monoclinic TaNb$_{3}$Se$_{8}$ (C2/m, #12) (at p = 5 GPa) was studied in LAK, where its density of states within about 0.4 eV of the Fermi energy equals 0.615 states/eV per atom.
α-MoSi$_{2}$ (ε_[001] = +2.4%, uniaxial) was studied in DFT (PBE), where its density of states within about 0.2 eV of the Fermi energy equals 0.108 states/eV per atom, its strain-induced change in total energy equals 10.24 meV atom⁻¹ and its uniaxial stress σ (positive in tension) equals 9.946 GPa.
A free-standing 2D crystal of Mo$_{2}$SeTe$_{3}$ (+1% in-plane uniaxial strain perpendicular to the shortest lattice vector) was studied in RPBE (remark: doubtful), where its electron affinity (EA) equals 3.5 eV.
Within PET-OMat-S+D3(BJ) (machine-learned potential), Cs4MnAs2Cl12 (R-3m) is found to have a ΔE$_{f}$ of -1.7 eV atom⁻¹.
Sc3In3AlN7 (Cm) (+1% biaxial strain in the (001) plane) was studied in DFT (r2SCAN), where its hole effective mass (harmonic mean over directions) equals 0.792 m₀, its strain-induced change in total energy equals 2.913 meV atom⁻¹ and its avg. in-plane stress (+ = tension) equals 4.303 GPa.
B13N2 (R-3m) (at 4 GPa) was studied in DFT (r2SCAN), where its density of states within about 0.4 eV of the Fermi energy equals 0.177 states/eV per atom.
SbO2 (Fm-3m) (at 16 GPa) was studied in DFT (PBE), where its Fermi-level density of states equals 0.421 states/eV per atom and its avg. Fermi velocity v$_{F}$ equals 4.326 10⁵ m/s.
Within PBE+U, GdCo4B (P6/mmm) is found to have a magnetization M of 0.5 μB per atom. As measured, it has a saturation moment per atom of 0.542 μB.
Within PBE+U, weberite Na$_{2}$CoFeF$_{7}$ (Imma, #74) is found to have a maximum local spin moment of 4.410 μB.
orthorhombic Sb$_{2}$S$_{3}$ (Pnma, #62) was studied in PBE+D3(BJ), where its ρ equals 4.821 g/cm³, its average distance from each atom to its closest neighbor equals 2.545 Å, its lattice constant a equals 11.16 Å, its unit cell dimension b equals 3.842 Å, its length of lattice vector c equals 10.91 Å and its average distance from the S site to the atoms in its nearest-neighbour shell equals 2.652 Å. Measurements on it find a density of 4.56 g/cm³ (stibnite) and a = 11.311, b = 3.839, c = 11.223 Å (diffraction, on the paper's own axes).
Within DFT (PBEsol), orthorhombic BaSrSnTiO$_{6}$ (Pmm2, #25) is found to have a lowest zone-centre optic mode frequency (negative when imaginary) of 74.59 cm-1.
Within GFN1-xTB (tight binding), Ge9Si (R3m) (-1% uniaxial strain along [11-20]) is found to have a volume of 24 Å³/atom.
Within PW91, orthorhombic Fe$_{6}$CoPd (Amm2, #38) (shear strain of +2.25% between the [100] and [010] directions) is found to have a magnetization M of 2.2 μB per atom.
trigonal CrFeSb$_{2}$ (P$\bar{3}$m1, #164) was studied in DFT (PBEsol), where its magnetization M equals 0.6 μB per atom.
hexagonal ZrCo$_{6}$Ge$_{6}$ (P6/mmm, #191) was studied in DFT-LDA, where its volume equals 13 Å³/atom. In the lab, it shows a volume of 13.32 Å³/atom (diffraction).
Within DFT (r2SCAN), orthorhombic WRuIrCo (Pmmm, #47) is found to have a density of states within about 0.2 eV of the Fermi energy of 0.482 states/eV per atom and an avg. Fermi velocity v$_{F}$ of 4.991 10⁵ m/s.
Within DFT (PBEsol), In2GaAlO6 (P-6m2) is found to have a second-order elastic constant C$_{33}$ of 298.1 GPa, a second-order elastic constant C$_{44}$ of 101.9 GPa, a Hill-averaged Poisson ratio of 0.310, a polycrystalline P-wave velocity of 6.970 km/s, an isotropic aggregate V$_{S}$ of 3.655 km/s and a θ$_{D}$ from the mean sound velocity of 543.1 K.
Within DFT (PBEsol), rhombohedral In$_{2}$Ga$_{2}$AlP$_{5}$ (R3m, #160) is found to have a ΔE$_{f}$ of -0.3 eV atom⁻¹.
Within r2SCAN+D3(BJ), rhombohedral CdZnSe$_{2}$ (R3m, #160) is found to have a theoretical electronic band gap of 1.2 eV. In the lab, CdZnSe2 (alloy, F-43m) shows a band gap of 2.1 eV (experimental value quoted from Adachi's 2009 compilation).
trigonal InAlNSb (P3m1, #156) was studied in PET-MAD-S 1.6 (machine-learned potential), where its lowest zone-centre optic mode frequency (negative when imaginary) equals 74.99 cm-1.
Within DFT (PBEsol), tetragonal Mn$_{2}$As (P4/nmm, #129) (remark: doubtful) is found to have a ΔE$_{f}$ of -0.1 eV atom⁻¹.
Within DFT (PBE), Cd2AlNbS6 (R3) (-0.75% biaxial strain in the (11-20) plane) is found to have a strain-induced change in total energy of 0.756 meV atom⁻¹ and an avg. in-plane stress (+ = tension) of -0.641 GPa.
Within DFT (PBE), orthorhombic HfSnSe$_{4}$ (Cmmm, #65) is found to have a ρ of 6.166 g/cm³, an average distance from each atom to its closest neighbor of 2.668 Å, a lattice constant a of 9.004 Å, a unit cell dimension b of 9.207 Å, a length of lattice vector c of 3.983 Å and a mean distance d$_{avg}$ of the 3 nearest atoms from the Se site of 2.705 Å.
orthorhombic MgCd$_{3}$S$_{2}$Se$_{2}$ (Amm2, #38) (-2.4% (010) biaxial strain) was studied in DFT (r2SCAN), where its hole effective mass (harmonic mean over directions) equals 0.376 m₀.
orthorhombic Mg$_{2}$Cd$_{3}$O$_{5}$ (Imm2, #44) was studied in DFT (PBEsol), where its ΔE$_{f}$ equals -1.7 eV atom⁻¹.
tetragonal InTe (I4/mcm, #140) was studied in DFT (PBE) (remark: without LO-TO splitting), where its highest optical phonon frequency at Γ equals 176 cm-1.
Within DFT (r2SCAN), TiNbO4 (I41/a) is found to have a volume of 10 Å³/atom.
Within DFT (PBE), monoclinic Fe$_{3}$Co$_{2}$Pd$_{5}$ (C2/m, #12) ((100) biaxial strain, ε$_{∥}$ = +1.6%, ε$_{⊥}$ = 0) is found to have an average distance from each atom to its closest neighbor of 2.668 Å, a smallest first-neighbour distance of cobalt of 2.675 Å and a maximum distance from Co to its first-shell neighbors of 2.739 Å.
rhombohedral HfVO$_{4}$ (R$\bar{3}$m, #166) (fixed HfZrO$_{4}$ cell) was studied in DFT (PBEsol), where its magnetization M equals 0.2 μB per atom.
Within DFT (PBE), cubic BaZrO$_{3}$ (initial symmetry P4mm) (remark: doubtful: it includes the strain energy of another functional's geometry) is found to have an E − E(Pm$\bar{3}$m) of -0.03 meV atom⁻¹.
rhombohedral Ti$_{2}$SiN (R$\bar{3}$m, #166) was studied in DFT (r2SCAN), where its volume equals 13 Å³/atom.
Within DFT (PBE), AgNaHI (P4mm) is found to have a volume of 24 Å³/atom.